Simulation summary

1. C$_{13}$H$_{11}$Br$_{2}$N$_{2}$Sb (No. 8), (001) in-plane biaxial strain of +1.6%: r²SCAN lattice constant a 8.141 Å, lattice constant b 16.85 Å, lattice constant c 5.643 Å, density 2.060 g/cm³, mean distance to the nearest neighbour 1.290 Å, shortest distance from Br to its first shell of neighbours 2.698 Å [measured: C13H11Br2N2Sb (Cm): a = 7.781, b = 16.546, c = 5.573 Å (single crystal, 120 K, single-crystal X-ray diffraction, on the paper's own axes)]
2. BeSn$_{2}$ZnTe$_{4}$ (No. 12), -3% equibiaxial strain in (001), other strain components zero: PBEsol mean distance to the nearest neighbour 2.769 Å, shortest distance from Be to its first shell of neighbours 2.662 Å, longest distance from Be to its first shell of neighbours 2.674 Å
3. Cr2NbWN4 (No. 156), +1.6% biaxial strain in the (0001) plane: r²SCAN (remark: doubtful) energy relative to the unstrained cell 8.807 meV/atom
4. PbSn$_{2}$Te$_{3}$ (No. 71): HSE06 computed smallest direct gap 0.465 eV